Calculated properties

compound	space group	system	functional	remark	compression modulus [GPa]	measured
ScCu₂AlO₄	P-3m1	-	PBE+U+D3(BJ)-ATM	-	149	-
TaNbTiSi₆	P2	-	PET-OMat-S (machine-learned potential)	-	164	-
Ti₂Mo₂CN₃	P3m1	-	PET-OMat-S (machine-learned potential)	-	285	-
zinc-blende SiGe	-	-	DFT-PBEsol	-	82	-
zirconium nitride	P6₃/mmc	-	MACE-MPA-0 (machine-learned potential)	-	226	ZrN (Fm-3m): bulk modulus = 248 GPa
FeCoPtNi	Pmmm	-	PET-OMat-S (machine-learned potential)	-	178	-
willemite-II Si3N4	I-43d	-	DFT-PBE	-	252	Si3N4 (phase not stated): bulk modulus = 235 GPa (ceramic)
Sc₂InN₃	P-3m1	-	PET-OMat-S (machine-learned potential)	-	180	-
IrRu7Ge2Si6	Pm	-	PET-OMat-S (machine-learned potential)	-	208	-
anatase TiO2	I41/amd	-	DFT (LDA)	-	204	bulk modulus = 179 GPa (anatase)
AlVGe2	R3m	-	PET-MAD-S 1.6 (machine-learned potential)	-	65	-
ZrSi₅N₈	I-4	-	PET-OMat-S (machine-learned potential)	doubtful: the cell is unstable against strain in DFT	218	-
MgAl₃B₈	Pmmm	-	DFT-PBEsol	-	186	-
rock-salt scandium nitride	-	-	PET-OMat-S (machine-learned potential)	-	196	bulk modulus = 221 GPa (powder, synchrotron XRD in a diamond anvil cell to 53.9 GPa)
Hg₅ZnS₅Se	P2	-	PET-OMAD-S (machine-learned potential)	-	59	-
In₂SeS	P-6m2	-	PET-OMat-S+D3(BJ) (machine-learned potential)	-	31	-
KYAg₈	C2/m	-	PET-OMAD-S (machine-learned potential)	-	58	-
cubic niobium nitride	-	on the lattice of ZrN	DFT-PBEsol	-	193	unstrained NbN (Fm-3m): bulk modulus = 348 GPa
LaScO3	P21/m	-	MACE-MPA-0 (machine-learned potential)	-	96	-
In5P4Sb	I-4	-	GFN1-xTB (tight binding)	-	63	-
TaRuN₂	P-3m1	-	PET-OMat-S (machine-learned potential)	-	279	-
cubic strontium titanate	-	-	DFT-r2SCAN	-	188	bulk modulus = 183 GPa (cubic, polycrystal, 293 K, isotropic average from single-crystal data)
Mn₂SeTe	P3m1	-	DFT-PBEsol	not the ground state	50	-
PdIn₃	Pm-3m	on the lattice of PdCd3	PET-OMat-S (machine-learned potential)	-	110	-
SrHg₂	P6/mmm	-	DFT (LDA)	doubtful: the pseudopotential, basis or grid may have caused an error	65	-
La3InB	Pm-3m	-	DFT-PBEsol	-	50	-
Co	Fm-3m	-	DFT-r2SCAN	-	208	bulk modulus = 182 GPa (300 K)
RbGe2AsBr2	P-6m2	-	DFT-r2SCAN	-	34	-
Zn₆STe₅	Cm	-	Stillinger-Weber (force field)	-	67	-
PdAuSn6Bi2	C2	-	MACE-MPA-0 (machine-learned potential)	-	48	-
Tl₄C₃	R-3m	-	PET-OMat-S (machine-learned potential)	-	63	-
copper(II) sulfide	P6₃mc	-	PET-OMAD-S (machine-learned potential)	-	91	-